* BaSrCa2O2Te2 in P3m1, +2.4% biaxial strain in the (0001) plane: r2SCAN volume 30.3 Å³ per atom
* La2Ni2Al in Immm: MS-B86bl volume 20.6 Å³ per atom
* Ga5AlN2P4 in P3m1: PBEsol volume 17.1 Å³ per atom
* SiGe in Pnnm: PET-OMAD-S (machine-learned potential) volume 21.2 Å³ per atom
* calcium metagermanate (CaGeO3) in Cmcm: PBEsol volume 10.4 Å³ per atom [lab value: CaGeO3 (Pnma): volume 10.32 Å³/atom (diffraction)]
* Y2ScInN4 in P4mm, +1% biaxial strain in the (001) plane: SCAN volume 13.6 Å³ per atom
* ordered Cd0.4Zn0.6O in R3m: SevenNet-0 (machine-learned potential) volume 14.2 Å³ per atom
* Sr2SiF8 in C2/m, +1% uniaxial strain along [001]: TM volume 14.1 Å³ per atom
* Li2RaSiS4 in I-42m: r²SCAN+D3(BJ) volume 22.5 Å³ per atom
* GaS in R-3m: r²SCAN+rVV10 volume 21.7 Å³ per atom [lab value: GaS (P63/mmc): volume 21.57 Å³/atom (diffraction)]
* zirconium ditelluride (ZrTe2) in R-3m: LDA volume 29.2 Å³ per atom
* Be2Pb2BiSb3 in C2: r2SCAN volume 30.0 Å³ per atom
* In5GaAs6 in P-4m2: r2SCAN volume 27.5 Å³ per atom
* Mg6SSe2Te3 in Pm: PET-OMAD-S (machine-learned potential) volume 28.8 Å³ per atom
* Sc2InGaO6 in P-3m1: r²SCAN+D3(BJ) volume 12.1 Å³ per atom
* Mg2HgZn2O5 in R3m, at 12 GPa: PBEsol+D3(BJ) volume 11.6 Å³ per atom